Calculated properties

r2SCAN meta-GGA gives Cu₂AuGe [Pmma] a V/N of 15.8 Å^3/atom.

r2SCAN meta-GGA gives MnFeRu₂ [Pmm2] a V/N of 13.0 Å^3/atom.

r2SCAN+rVV10 gives YMoSbO₇ [C2/c] a V/N of 12.8 Å^3/atom.

rev-vdW-DF2 predicts that La₁₂Cu₅Si₃BSe₁₂S₁₆ [P1] has a V/N of 23.0 Å^3/atom.

r2SCAN meta-GGA predicts that Na₃Si₂NH₄F₂₀ [P1] has a V/N of 12.1 Å^3/atom.

r2SCAN+U gives Sb₂O₅ [C2/c] a V/N of 11.5 Å^3/atom. Measurements on Sb2O5 (C2/c) find a volume of 11.37 Å³/atom (diffraction).

r2SCAN+U gives CsKFe₂VO₅(PO₄) [C2/m] a V/N of 15.5 Å^3/atom.

r2SCANh gives Mg3Sb2 [P42/nmc] a V/N of 29.3 Å^3/atom. When Mg3Sb2 (P-3m1) is measured, the volume is 26.18 Å³/atom (diffraction).

r2SCAN meta-GGA gives ThZr₅Ni₂ [P2₁/m] a V/N of 20.9 Å^3/atom.

r2SCANh predicts that LiAlH₄ [P2₁/c] has a V/N of 8.4 Å^3/atom.

r2SCAN meta-GGA gives Ta5Sn4 [P4/m] a V/N of 20.7 Å^3/atom.

r2SCAN meta-GGA gives HfZn3 [R-3m] a V/N of 16.0 Å^3/atom.

r2SCAN+D4 predicts that Bi₂PoTeS [P2₁/m] has a V/N of 32.7 Å^3/atom.

r2SCAN+rVV10 gives RhSbTeO6 [P-1] a V/N of 12.2 Å^3/atom.

r2SCAN+rVV10 predicts that Bi₂CuInO₆ [P1̄] has a V/N of 12.9 Å^3/atom.

r2SCAN meta-GGA predicts that Na3Sc2TiSe6 [P-3m1] has a V/N of 22.4 Å^3/atom.

r2SCAN meta-GGA gives CoPd₂Au₆Zn₉ [P3̄1m] a V/N of 14.9 Å^3/atom.

DFT (PBEsol) gives SrFe₂Si₂ [I4/mmm] a V/N of 16.3 Å^3/atom.

r2SCAN meta-GGA predicts that corundum-type Mg₄Nb₂O₉ has a V/N of 10.8 Å^3/atom. Experimentally, it has a volume of 10.79 Å³/atom (diffraction).

r2SCAN meta-GGA predicts that Mg₅SiP₂ [R3̄m] has a V/N of 20.1 Å^3/atom.

r2SCAN+rVV10 gives Ta2Ni4Ir3Se [I-4m2] a V/N of 14.4 Å^3/atom.

r2SCAN+rVV10 predicts that GaHfSbO₆ [P4₂nm] has a V/N of 11.3 Å^3/atom.

r2SCAN meta-GGA gives Na₃TbHfO₅ [P2/c] a V/N of 12.9 Å^3/atom.

r2SCAN+U gives Y₂Mg₂O₅ [P2₁/m] (treated as non-magnetic) a V/N of 12.6 Å^3/atom.

r2SCAN meta-GGA predicts that V₃Mn₃Fe₄Si₂C₂ [F4̄3m] has a V/N of 10.9 Å^3/atom.

r2SCANh predicts that Be₇B₂C₃ [P6₃mc] has a V/N of 6.9 Å^3/atom.

r2SCAN meta-GGA gives Li₃Nb₃Mo₄B₂₀ [Immm] a V/N of 8.6 Å^3/atom.

r2SCAN+rVV10 gives La₂CoSb₃ [P4/nmm] a V/N of 27.8 Å^3/atom.

r2SCAN+rVV10 gives CaBiO(PO₄) [P2₁/c] a V/N of 14.5 Å^3/atom.

r2SCAN+U gives MgMnScO₄ [P2/m] a V/N of 11.3 Å^3/atom.

r2SCAN meta-GGA predicts that ScGa₅As [Pc] has a V/N of 19.8 Å^3/atom.

r2SCAN meta-GGA predicts that LiGaAl₂As₂Se₂ [Pmc2₁] has a V/N of 23.0 Å^3/atom.